Computed values

Within LC-ωPBE, FeSi-type RuGe is found to have a calculated widest gap near the Fermi level of 4.803 eV and a calculated gap between filled and empty levels of 4.803 eV. Experiment gives it a band gap of 0.15 eV (B20 cubic, ceramic, electrical resistivity).
Within DFT-HSE06, the Ti_Nb defect in cubic Nb₃Sb₂Te₅ [I4̄3m] (1/12 substitution) (remark: doubtful: the cell isn't fully relaxed) is found to have a calculated widest gap near the Fermi level of 1.086 eV and a calculated gap between filled and empty levels of 0.000 eV.
Within DFT-HSE06, the V_O⁰ defect (site 2 of 2) in rhombohedral TiCr₂NiO₆ [R3] (40 atoms per supercell) (remark: doubtful: the run may have ended in a false, metastable or unconverged electronic or spin state) is found to have a calculated widest gap near the Fermi level of 1.172 eV, a calculated gap between filled and empty levels of 0.816 eV, a net spin moment of the cell of 18 μB and a largest spin moment on one atom of 3.053 μB.
A neutral Ge-on-Ir antisite in TiMnIrGe [F-43m] (32-atom cell) was studied in DFT-HSE06, where its calculated widest gap near the Fermi level equals 0.593 eV, its calculated gap between filled and empty levels equals 0.593 eV, its net spin moment of the cell equals 1 μB and its largest spin moment on one atom equals 0.270 μB.
monoclinic InSc₃Y₂N₆ [Pm] was studied in MVS, where its calculated widest gap near the Fermi level equals 0.934 eV and its calculated gap between filled and empty levels equals 0.934 eV.
tetragonal SnMgK₂Te₄ [I4̄2m] was studied in DFT (LDA), where its calculated widest gap near the Fermi level equals 0.860 eV and its calculated gap between filled and empty levels equals 0.860 eV.
The Rh_Ta defect in orthorhombic TaLaO₄ (Rh doping level: 25%) was studied in AM05 (remark: doubtful), where its calculated widest gap near the Fermi level equals 1.242 eV.
A vanadium-on-gallium substitution (site 2 of 2) in monoclinic Ga₄CaO₇ [C2/c] (1/8 substitution) was studied in PBE0, where its calculated widest gap near the Fermi level equals 3.055 eV, its calculated gap between filled and empty levels equals 3.055 eV, its net spin moment of the cell equals 2 μB and its largest spin moment on one atom equals 1.556 μB.
Within DFT-HSE06, orthorhombic MnRbFrF₅ [Pmmm] is found to have a calculated widest gap near the Fermi level of 4.194 eV, a calculated gap between filled and empty levels of 4.194 eV and a largest spin moment on one atom of 3.464 μB.
Within SOGGA11-X, the Lu_Y defect in M-TaYO₄ (1/4 substitution) is found to have a calculated widest gap near the Fermi level of 7.923 eV and a calculated gap between filled and empty levels of 7.923 eV. Experimentally, undoped TaYO4 (C2/c) has an optical gap of 5.0 eV (single crystal, absorption edge from Tauc plots of polarized transmittance).
monoclinic HfCl₂Br₂ [P2/c] was studied in OFR2, where its calculated widest gap near the Fermi level equals 3.456 eV and its calculated gap between filled and empty levels equals 3.456 eV.
The Se_O defect (site 1 of 2) in rhombohedral HfY₂MgO₆ [R3] (1/24 substitution) was studied in DFT-HSE06, where its calculated widest gap near the Fermi level equals 5.203 eV and its calculated gap between filled and empty levels equals 5.203 eV.